Calculated properties

formula, symmetry, system, theory, remark, top zone-centre optical mode [1/cm], experiment
Ga2Al2N3As, #25, -, HSE06, without LO-TO splitting, 676, -
Zn2BC2, #139, -, PET-OMat-S (machine-learned potential), without LO-TO splitting, 1475, -
TiSn2S5Se, #156, -, rVV10, without LO-TO splitting, 343, -
HfIr3, Pm-3m, -, LDA, without LO-TO splitting, 181, -
CsH2N, Cm, -1% biaxial strain in the (100) plane, r²SCAN, without LO-TO splitting, 3436, -
magnesium yttrium tin nitride (Mg2YSnN), #123, -, PBEsol, without LO-TO splitting, 404, -
CsNa2LaCl6, R3, -, PBEsol, without LO-TO splitting, 246, -
lithium oxide (LiO), #136, +1.6% [100] uniaxial strain, BLYP, without LO-TO splitting, 811, "unstrained LiO (P63/mmc): highest zone-centre phonon = 790 cm⁻¹ (powder, Raman)"
AuGeAs2, C2/m, at 10 GPa, HSE06, without LO-TO splitting, 264, -
intermetallic YAu2In2, #139, -, PET-OMat-S (machine-learned potential), without LO-TO splitting, 167, -
yttrium niobium phosphide (YNbP2), #166, -, PBEsol, without LO-TO splitting, 355, -
K2Na2OSe, #99, "+1.6% equibiaxial strain in (100), other strain components zero", PBEsol, without LO-TO splitting, 244, -
CaAgI2Br, #5, -, r2SCAN+D3(BJ), without LO-TO splitting, 191, -
BF2, P21/c, at 2 GPa, HSE06+D3, doubtful: it relaxed to a cell whose proportions differ from the given one's by over 8%; without LO-TO splitting, 1439, -
intermetallic CaCu2Sn2, #12, keeping the SrCu2Sn2 lattice, HSE06, without LO-TO splitting, 200, -
Ti4PAsBiSb, #10, (001) plane strained biaxially by +3%, r²SCAN, without LO-TO splitting, 416, -
β-Si3N4, -, +2% [0001] uniaxial strain, r²SCAN, without LO-TO splitting, 1051, unstrained Si3N4 (P63/m): highest zone-centre phonon = 1047 cm⁻¹ (Raman)
BaSrCaFeSe6, #216, -, r²SCAN, without LO-TO splitting, 253, -
ordered BeSn0.5Si0.5As2, #82, (110) plane strained biaxially by -0.8%, PET-OMat-S (machine-learned potential), without LO-TO splitting, 558, -
ZrTe2S6, #12, "-3% equibiaxial strain in (001), other strain components zero", HSE06+D3(BJ), without LO-TO splitting, 338, -
barium iridium zinc nitride (Ba2IrZnN), #123, -, PBEsol, without LO-TO splitting, 823, -
titanium gallium tantalum carbide (TiGaTa2C4), #10, -, PET-MAD-S 1.6 (machine-learned potential), without LO-TO splitting, 757, -
Hf6NiGe2, P-62m, -1% uniaxial strain along [0001], PBEsol, without LO-TO splitting, 227, -
NiSi, Immm, -, PBEsol, without LO-TO splitting, 487, "NiSi (Pnma): highest zone-centre phonon = 398 cm⁻¹ (film, Raman scattering at room temperature)"